orthorhombic Zn5S3SeTe in Imm2, neutral point defect Se_S (site 2 of 3), 30-atom supercell, referenced to the pure elements; r²SCAN; E_f 0.3 eV
rhombohedral CaPbTe2(11-20) surface in R-3m, 4.5 Å thick film; RPBE; calculated band-gap energy 2.2 eV
InAl3O6 in R3; r²SCAN; hole effective mass m_h* harmonically averaged over directions 2.126 m_e
luzonite Al0.25Ga0.75As in P-43m; r²SCAN (remark: doubtful: it includes the strain energy of another functional's geometry); energy relative to the composition-weighted average of AlAs and GaAs in their F-43m forms 2.677 meV/atom
lithium-intercalated graphite (LiC6); r²SCAN+D4; density of states within about 0.4 eV of the Fermi energy 0.156 states/eV per atom
Ir2RhAl3 in P-3m1; MACE-MPA-0 (machine-learned potential); atomic volume 14 Å³ per atom
rhombohedral graphite (carbon) in R-3m, neutral point defect V_C, -0.75% biaxial strain in the (0001) plane, 32-atom supercell; LDA (remark: doubtful); M_tot per cell 0.438 Bohr magnetons; largest local spin magnetic moment μ_spin 0.052 Bohr magnetons
Y2ScGaN4 in Cm, (010) surface, 6.5 Å film; PW91; calculated band-gap energy 1.4 eV
ZrFePdSi2 in I-4m2, W substituting for Zr, 1 in 5; PBE; unit cell dimension a 3.818 angstrom; lattice parameter c 10.02 angstrom; avg. dopant–NN distance (16 neighbors) 3.029 angstrom; lattice volume change on a per-atom basis -1.599 %
Heusler LiPd2Ge; r²SCAN; unit cell dimension a 6.028 angstrom [measured: a = 6.008 Å (Heusler L21, 300 K, powder XRD)]
orthorhombic FePtNi2 in Pmmm; PET-OMat-S (machine-learned potential); enthalpy of formation -0.1 eV atom⁻¹
Cd2AsCl in P3m1, (11-20) surface, 6.6 Å film; PBEsol; nearest-neighbor distance averaged over all atoms 2.552 angstrom; film thickness measured between the outermost atomic centers 5.101 angstrom; closest atom–atom distance 2.502 angstrom
Y2Si3N4O3 in P-421m; WC; atomic volume 12 Å³ per atom
orthorhombic ordered Zr0.5Ti0.5O2(100) surface in Pmn2_1, 5.9 Å thick film; PBE; γ_surf 0.3 J/m^2
Lu2Pd2In in P4/mbm, (100) surface, 3.8 Å film; optB86b-vdW (remark: doubtful: it includes the strain energy of another functional's geometry); γ_surf 1.5 J/m^2
ZrSiC2 in P63mc, (10-10) surface, 14.2 Å film; LDA; calculated band-gap energy 0.2 eV